Simulation summary

| Compound | Space group | System | Theory | Remark | Result | experimental value |
|---|---|---|---|---|---|---|
| GaIn3Te4 | P3m1, no. 156 | - | HSE06@PBE | - | computed lowest direct bandgap 0.696 eV | - |
| HgBaSe2 | R-3m, no. 166 | - | HSE06@PBE | - | computed lowest direct bandgap 3.326 eV | HgBaSe2 (Pmc21): band gap = 1.56 eV (optical diffuse reflectance spectroscopy) |
| indium(II) selenide | I4/mcm, no. 140 | on the lattice of InTe | hybrid DFT (HSE06) | - | computed band gap 0.69 eV | unstrained InSe (ε and β): band gap = 1.25 eV (298 K, direct, approximate) |
| rock salt sodium iodide | - | - | RPBE | - | atomic volume 37.4 Å³ per atom | volume = 33.90 Å³/atom (diffraction) |
| MoTe2 | - | sheet | hybrid DFT (HSE06) | - | CBM depth below vacuum 3.68 eV | - |
| InGa2Al3N6 | P3m1 | -2.4% biaxial strain in the (11-20) plane | mBJ | - | computed band gap 1.99 eV | - |
| MnLiAs | P4/nmm, no. 129 | +2% uniaxial strain along [110], other dimensions held | DFT-PBEsol | - | mean nearest-neighbour (NN) spacing 2.489 angstrom; shortest Li–neighbor distance in the first coordination shell 2.678 angstrom; longest center-to-vertex distance in the Li coordination polyhedron 2.853 angstrom | - |
| W4Se5Te3 | P3m1 | -1% uniaxial strain along [1-100] | RPBE | doubtful | electron band mass 0.46 m_0 | - |
| PtRu3 | Pm-3m, no. 221 | - | DFT (r2SCAN) | - | electronic DOS in a window of about ±0.2 eV centered on the Fermi energy 0.943 states/eV per atom; mean carrier speed at the Fermi energy 6.405 10⁵ m/s | - |
| ZnCdTe2 | P3m1, no. 156 | +1.6% uniaxial strain along [1-100], other dimensions held | DFT-PBE | - | electron band mass 0.08 m_0 | - |
| NbO2 | P42/mnm | on the lattice of VO2 | PET-OMat-S (machine-learned potential) | doubtful: it relaxed to a cell whose proportions differ from the given one's by over 8%; without LO-TO splitting | top zone-centre optical mode 833 cm^-1 | - |
| MoWS2Se2 | - | sheet, +2.25% biaxial strain in its plane | HSE06@PBE | - | CBM depth below vacuum 3.78 eV | - |